With PBE, we obtain for cubic Ag [Fm$\bar{3}$m, #225] (+3.6% axial strain in the [110] direction) (remark: doubtful: the differences between the cells may be largely numerical noise or rounding) a N(E) within ~0.2 eV of E$_F$ of 0.280 states/eV per atom and a mean Fermi speed of 13.86 10⁵ m/s. Calculations on hexagonal VBaSe$_3$ [P6$_3$/mmc, #194] (FM ordering) with LDA yield a N(E) within ~0.2 eV of E$_F$ of 0.863 states/eV per atom, a spin polarization near E$_F$ of 70.02 % and a max. atomic spin moment m$_s$ of 0.759 μB. Calculations on orthorhombic HfMo$_2$ZrSi$_4$ [Pmm2, #25] (at p = 4 GPa) with rev-vdW-DF2 yield a N(E) within ~0.2 eV of E$_F$ of 0.418 states/eV per atom. Calculations on rhombohedral InAgSe$_2$ [R$\bar{3}$m, #166] with PBE yield a N(E) within ~0.2 eV of E$_F$ of 0.311 states/eV per atom and a mean Fermi speed of 4.557 10⁵ m/s. Calculations on ZrTaC2 [R-3m] with PBE yield a N(E) within ~0.2 eV of E$_F$ of 0.288 states/eV per atom, a mean Fermi speed of 7.187 10⁵ m/s, a polarization-averaged intraband plasma energy of 6.027 eV, an in-plane Drude plasma frequency of 5.887 eV, a Drude plasma frequency for light polarized along c of 6.297 eV and a direction-averaged ρλ of 10.38 10⁻¹⁶ Ω m². Calculations on tetragonal FeMnV$_2$ [P4/mmm, #123] with PBEsol yield a N(E) within ~0.2 eV of E$_F$ of 0.953 states/eV per atom, a mean Fermi speed of 2.539 10⁵ m/s, a spin polarization near E$_F$ of 43.38 % and a max. atomic spin moment m$_s$ of 0.663 μB. With LAK, we obtain for HfTi3C3N [R3m] a N(E) within ~0.2 eV of E$_F$ of 0.155 states/eV per atom. With PBE, we obtain for Cu4CoNiSn2 [Amm2] (+1.2% uniaxial strain along [001]) a N(E) within ~0.2 eV of E$_F$ of 0.575 states/eV per atom, an E$_{strained}$ − E$_{unstrained}$ of 0.628 meV atom⁻¹ and a σ$_{uniaxial}$ (tensile > 0) of 1.434 GPa. Calculations on tetragonal NbSeF$_2$ [P4/mmm, #123] with SCAN yield a N(E) within ~0.2 eV of E$_F$ of 0.529 states/eV per atom and a mean Fermi speed of 4.639 10⁵ m/s. Calculations on Bi-I (at p = 6 GPa) with LDA (remark: doubtful) yield a N(E) within ~0.2 eV of E$_F$ of 0.072 states/eV per atom. With r2SCAN, we obtain for monoclinic Ni$_2$PdRuGe$_4$ [Pm, #6] (biaxially strained by +1% in the (001) plane) a N(E) within ~0.2 eV of E$_F$ of 0.351 states/eV per atom, an E$_{strained}$ − E$_{unstrained}$ of 1.995 meV atom⁻¹ and an average in-plane stress (tensile positive) of 2.266 GPa. With PBEsol, we obtain for orthorhombic Mo$_3$VP$_4$ [Pmm2, #25] (+3% axial strain in the [001] direction) a N(E) within ~0.2 eV of E$_F$ of 0.574 states/eV per atom. With PBE, we obtain for PtAgCu4 [Pm] (+1% biaxial strain in the (001) plane) a N(E) within ~0.2 eV of E$_F$ of 0.290 states/eV per atom. With PBEsol, we obtain for rhombohedral ordered Mg$_{0.5}$Zn$_{0.5}$ [R$\bar{3}$m, #166] (at p = 5 GPa) a N(E) within ~0.2 eV of E$_F$ of 0.352 states/eV per atom, a mean Fermi speed of 11.95 10⁵ m/s and an enthalpy relative to the CsCl-type phase of 105.2 meV atom⁻¹. Calculations on tetragonal ordered W$_{0.5}$Mo$_{0.5}$Si$_2$ [P4/mmm, #123] with PBEsol yield a N(E) within ~0.2 eV of E$_F$ of 0.086 states/eV per atom. Calculations on Ce2CuS4 [I4/mmm] (on the lattice of Gd2CuS4) with PBEsol yield a N(E) within ~0.2 eV of E$_F$ of 1.790 states/eV per atom, a spin polarization near E$_F$ of 93.89 % and a max. atomic spin moment m$_s$ of 0.756 μB. Calculations on NiAgIn [P3m1] (+1% uniaxial strain along [1-100]) with PBEsol yield a N(E) within ~0.2 eV of E$_F$ of 0.488 states/eV per atom, an E$_{strained}$ − E$_{unstrained}$ of 0.235 meV atom⁻¹ and a σ$_{uniaxial}$ (tensile > 0) of 0.210 GPa. With revPBE+D3(BJ)+SOC, we obtain for hexagonal InMg$_5$ [P$\bar{6}$2m, #189] (remark: doubtful) a N(E) within ~0.2 eV of E$_F$ of 0.455 states/eV per atom. With PBEsol, we obtain for tetragonal FeNi$_3$ [I4/mmm, #139] a N(E) within ~0.2 eV of E$_F$ of 0.989 states/eV per atom, a mean Fermi speed of 2.420 10⁵ m/s, a spin polarization near E$_F$ of -67.18 % and a max. atomic spin moment m$_s$ of 2.741 μB. Experiment gives FeNi3 (Pm-3m) an ordered moment of 2.97 μB (for Fe, neutron diffraction). With PBE+D3(BJ), we obtain for hexagonal VReS2Te2 [P-6m2, hexagonal] (+1.5% biaxial (0001) strain at constant perpendicular cell length) a N(E) within ~0.2 eV of E$_F$ of 0.627 states/eV per atom, an E$_{strained}$ − E$_{unstrained}$ of 5.109 meV atom⁻¹ and an average in-plane stress (tensile positive) of 2.906 GPa. Calculations on monoclinic ZrCS [C2/m, #12] (under biaxial strain of +2% in the (001) plane, other dimensions fixed) with PBE yield a N(E) within ~0.2 eV of E$_F$ of 0.222 states/eV per atom, an E$_{strained}$ − E$_{unstrained}$ of 8.097 meV atom⁻¹ and an average in-plane stress (tensile positive) of 4.649 GPa. Calculations on monoclinic NiPt$_3$Si$_4$ [Pm, #6] (biaxially strained by +2% in the (010) plane) with AM05 yield a N(E) within ~0.2 eV of E$_F$ of 0.302 states/eV per atom. Calculations on a sheet of PbGeS2Se2 (on the lattice of SnGeS2Se2) with PBE yield a N(E) within ~0.2 eV of E$_F$ of 0.319 states/eV per atom. With PBE+D3(BJ), we obtain for hcp Mg [P63/mmc] (+1.5% biaxial strain in the (10-10) plane) a N(E) within ~0.2 eV of E$_F$ of 0.402 states/eV per atom, an E$_{strained}$ − E$_{unstrained}$ of 2.157 meV atom⁻¹ and an average in-plane stress (tensile positive) of 0.951 GPa.